* Hf3TaPd2Sb6 (Fmm2): r²SCAN+SOC atomic volume 21.7 Å^3/atom
* trigonal InCdRbI$_{6}$ (P312, No. 149): SevenNet-l3i5 (machine-learned potential) atomic volume 49.0 Å^3/atom
* Ca2Au2AsP (P3m1): PBEsol atomic volume 21.0 Å^3/atom
* trigonal WHfSe$_{2}$Te$_{2}$ (P3m1, No. 156): rVV10 atomic volume 26.0 Å^3/atom
* rhombohedral Sc$_{2}$GeSe$_{4}$ (R-3m, No. 166): LDA atomic volume 24.0 Å^3/atom
* trigonal AlGa$_{2}$Pt$_{2}$ (P-3m1, No. 164): PET-OMat-S (machine-learned potential) atomic volume 16.7 Å^3/atom
* orthorhombic Zn$_{2}$SrO$_{3}$ (Immm, No. 71): LDA atomic volume 11.8 Å^3/atom
* orthorhombic Au$_{2}$RaBr$_{6}$ (Immm, No. 71): PET-MAD-S 1.6 (machine-learned potential) atomic volume 32.5 Å^3/atom
* Li$_2$TlAsBr$_6$ (R$\bar{3}$, #148): GAM atomic volume 33.5 Å^3/atom
* rhombohedral Sn$_{3}$Mg$_{2}$ (R-3m, No. 166): r²SCAN atomic volume 24.7 Å^3/atom
* orthorhombic YB (Cmcm, No. 63): GAM atomic volume 17.8 Å^3/atom
* TiV3In2C2 (P3m1): PBEsol atomic volume 13.3 Å^3/atom
* VNbMoP3 (R3), +0.8% biaxial strain in the (0001) plane: SOGGA atomic volume 14.2 Å^3/atom
* SeOF2 (P1), at 1 GPa: HSE06+D3(BJ) atomic volume 15.9 Å^3/atom; vs experiment: SeOF2 (Pca21) at ambient pressure: volume 16.44 Å³/atom (diffraction)
* orthorhombic AlAu$_{4}$Ti (Cmmm, No. 65): HSEsol atomic volume 16.1 Å^3/atom
* rhombohedral BaB$_{2}$PbO$_{6}$ (R-3, No. 148), (10-10) in-plane biaxial strain of +3%: PBEsol atomic volume 14.1 Å^3/atom